First-principles data

PET-OMat-S (machine-learned potential) gives Sr (Im-3m) a shear modulus (Hill average) of 5.50 GPa, a Young's modulus (Hill average) of 14.15 GPa, an elastic constant C11 of 12.87 GPa, an elastic constant C12 of 10.23 GPa, an elastic constant C44 of 12.69 GPa and a Poisson's ratio (Hill average) of 0.288. Experimentally, Sr (fcc, Fm-3m) has a Young's modulus of 15.69 GPa and a Poisson's ratio of 0.28 (polycrystal). Experimentally, Sr (α (A1), Fm-3m) has a shear modulus of 6.03 GPa (298 K).

MACE-MPA-0 (machine-learned potential) gives MgSnF6 (Fm-3m) (remark: without LO-TO splitting) a highest zone-center phonon frequency of 631 cm-1.

AK13 gives F₂N₂O₆Ti (P-3m1, trigonal) a calculated smallest direct gap of 1.743 eV.

mBJ predicts that cubic LaAlO3 (Pm-3m) has a reflectance at 589 nm of 12.35 %, a refractive index at 589 nm of 2.084, an extinction coefficient at 589 nm of 0.000, a refractive index at 193 nm of 2.308 and an extinction coefficient at 193 nm of 0.384. Experiment gives LaAlO3 (phase not stated) a refractive index of 4.98 (at 299792 nm, at 1 THz).

HSEsol predicts that ordered Mg₀.₂₅Cd₀.₇₅Se₀.₂₅Te₀.₇₅ (P3m1, trigonal) has an onset of strong absorption (10 per μm) of 2.869 eV, a reflectance at 589 nm of 21.64 %, a refractive index at 589 nm of 2.733, an extinction coefficient at 589 nm of 0.126, a refractive index at 193 nm of 1.762 and an extinction coefficient at 193 nm of 2.167.

r2SCANh predicts that Fe₂O₆Sr (P6₃/mcm, hexagonal) (remark: not the ground state) has a net magnetic moment of 0.7 μB/atom.

PET-OMat-S (machine-learned potential) gives FeLa₂P₃Rh₄ (P-4m2, tetragonal) a volume of 17 Å³/atom.

PET-OMat-S (machine-learned potential) predicts that ordered RuAsTe₀.₅Se₀.₅ (P-1, triclinic) has a formation energy of -0.4 eV/atom.

PET-OMat-S+D3(BJ) (machine-learned potential) gives C26H34N4 (P-1) (at 2 GPa) a volume of 7 Å³/atom. Measurements on C26H34N4 (P-1) at ambient pressure find a volume of 8.30 Å³/atom (173 K, diffraction).

PBEsol predicts that Al₂AsIn₄P₃Sb₂ (R3, rhombohedral) (-0.75% equibiaxial strain in (10-10)) has an energy relative to the unstrained cell of 1.012 meV/atom and a mean in-plane stress, positive in tension of -0.814 GPa.

r2SCAN gives La₄O₃ (I4/mmm, tetragonal) (+0.5% equibiaxial strain in (001)) a density of states within about 0.2 eV of the Fermi level of 0.671 states/eV per atom, an energy relative to the unstrained cell of 0.611 meV/atom and a mean in-plane stress, positive in tension of 0.991 GPa.

r2SCAN predicts that Mg4CuGa (I422) (+0.8% biaxial strain in the (110) plane) has a lattice constant a of 6.590 Å, a lattice constant c of 5.250 Å, a density of 3.357 g/cm³, a mean distance to the nearest neighbour of 2.735 Å, a shortest distance from Cu to its first shell of neighbours of 2.625 Å and a longest distance from Cu to its first shell of neighbours of 2.800 Å.

PBE0 predicts that ordered Zn₀.₂Hg₀.₈Se₀.₄Te₀.₆ (Cm, monoclinic) has a calculated smallest direct gap of 0.526 eV.

PBEsol predicts that AuNb₈Ni₃ (C2/m, monoclinic) has a volume of 16 Å³/atom.

r2SCAN predicts that Zn2PbSe4 (I-42m) has a lowest optical phonon at the zone centre (negative if imaginary) of 63.41 cm⁻¹.

PET-OMat-S (machine-learned potential) gives ordered CdSn₀.₅Ge₀.₅PBi (C2, monoclinic) a shear modulus (Hill average) of 15.20 GPa, a Young's modulus (Hill average) of 40.54 GPa, a Poisson's ratio (Hill average) of 0.334, a longitudinal speed of sound in a polycrystal of 3.167 km/s, a transverse speed of sound in a polycrystal of 1.583 km/s and an elastic Debye temperature of 168.9 K.

evGW0@r2SCAN gives CSe2 (Pna21) a calculated smallest direct gap of 4.530 eV.

evGW@r2SCAN gives Xe (Im-3m, cubic) a calculated band gap of 10.6 eV. Experimentally, Xe (solid, Fm-3m) has a band gap of 9.32 eV (4.2 K, exciton absorption series limit).

r2SCAN gives RuNi2Ga (P4/mmm) (on the lattice of FeNi2Ga) (remark: doubtful) a net magnetic moment of 0.5 μB/atom.

PBEsol gives Fe₃Pd₄RuSc₈ (I4/mmm, tetragonal) (ε_[001] = -0.5%, uniaxial) a calculated band gap of 0.0 eV.

PBEsol gives F₆K₂Pt (P-3m1, trigonal) a lowest optical phonon at the zone centre (negative if imaginary) of 31.43 cm⁻¹, a mean electronic relative permittivity of 2.442, a long-wavelength refractive index (mean over directions) of 1.563 and a birefringence (extraordinary less ordinary index) of -0.047. In experiments on it, the refractive index is 1.5 (powder, at 589 nm, along c, grain immersion in white light).

PBEsol gives EuSeSnTe (I-4m2, tetragonal) a volume of 30 Å³/atom.

r2SCAN predicts that CaGaIrSn (Cmc2₁, orthorhombic) (at 1.5 GPa) has a longest distance from Ga to its first shell of neighbours of 3.223 Å and a change in volume of -1.923 %.

PBEsol gives CaO₈Rb₂Se₂ (R-3m, rhombohedral) (-2.25% equibiaxial strain in (0001)) (remark: doubtful) a hole mass (harmonic mean over directions) of 2.921 m_e.

HSE06 predicts that Cu₂S₄SnZn (Pmn2₁, orthorhombic) (-1.2% equibiaxial strain in (010)) has a lattice constant a of 7.559 Å, a lattice constant b of 6.736 Å, a lattice constant c of 6.254 Å, a density of 4.583 g/cm³, a mean distance to the nearest neighbour of 2.326 Å and a shortest distance from Cu to its first shell of neighbours of 2.306 Å. As measured, unstrained Cu2S4SnZn (tetragonal) has a density of 4.55 g/cm³ (calculated from X-ray cell).

SCAN gives ordered In₀.₂Al₀.₈P₀.₄As₀.₆ (Imm2, orthorhombic) a hole mass (harmonic mean over directions) of 0.379 m_e.

SevenNet-l3i5 (machine-learned potential) gives OZnZr₂ (Cmcm, orthorhombic) a volume of 16 Å³/atom.

EAM (force field) predicts that CoFe₃NiPd (P3m1, trigonal) has a shear modulus (Hill average) of 57.75 GPa, a Young's modulus (Hill average) of 155.7 GPa, an elastic constant C11 of 284.9 GPa, an elastic constant C12 of 128.7 GPa, an elastic constant C13 of 103.4 GPa and an elastic constant C33 of 301.3 GPa.

r2SCAN0 gives Bi4Ti3O12 (I4/mmm) (at 7.5 GPa) (remark: doubtful: the result may have an error that comes from the set-up or the analysis) an onset of strong absorption (10 per μm) of 5.431 eV, a reflectance at 589 nm of 17.38 %, a refractive index at 589 nm of 2.430, a refractive index at 193 nm of 3.694 and an extinction coefficient at 193 nm of 1.204. As measured, Bi4Ti3O12 (phase not stated) at ambient pressure has a refractive index of 2.6725 (at 589 nm).

PBEsol gives Ge₅SrTe₆ (C2/m, monoclinic) (at the lattice parameters of SrSn₅Te₆) a hole mass (harmonic mean over directions) of 0.264 m_e.

PBEsol predicts that Al₄Ru₅Ti (P4/mmm, tetragonal) (at 5 GPa) has a calculated band gap of 0.0 eV.

HSE06 predicts that chalcopyrite AgGaS2 (I-42d) (-1.6% biaxial strain in the (100) plane) has a mean electron effective mass of 0.19 m_e.